[optB88-vdW] Al2Fe7 in P-3m1, under biaxial strain of +3.6% in the (0001) plane, other dimensions fixed: total magnetic moment per atom = 1.75 μ_B/atom
[rSCAN] AgNiTi2 in P4/mmm: volume = 14.9 A^3/atom
[PBEsol+DMFT] SnCo2Sc in Fm-3m: long-time d-shell moment in the paramagnet (maximum over sites) = 0.463 Bohr magnetons, maximum equal-time d-shell moment = 1.420 Bohr magnetons, quasiparticle mass renormalisation = 1.981
[HSE03] YSr2Ba in P4/mmm: lowest ω_opt(Γ) (< 0 if imaginary) = 49.90 cm⁻¹
[DD-r2SCANH] Bi4Te3S3 in Pmn21, [010]–[100] shear strain: +2.25%: theoretical min. direct gap = 1.255 eV; vs expt.: unstrained Bi2Te1.5S1.5 (alloy, R-3m): band gap 0.2 eV (ARPES at 10-80 K)
[PBEsol] ε-Bi2O3 in Pccn, -1.5% biaxial strain in the (100) plane: strain energy Es = 2.352 meV atom⁻¹, average in-plane stress (tensile positive) = -1.460 GPa
[PBEsol] V6N in P-31m (remark: without LO-TO splitting): highest Γ-point phonon frequency = 696 cm⁻¹
[r2SCAN] AlInAsSb in R3m: volume = 28.9 A^3/atom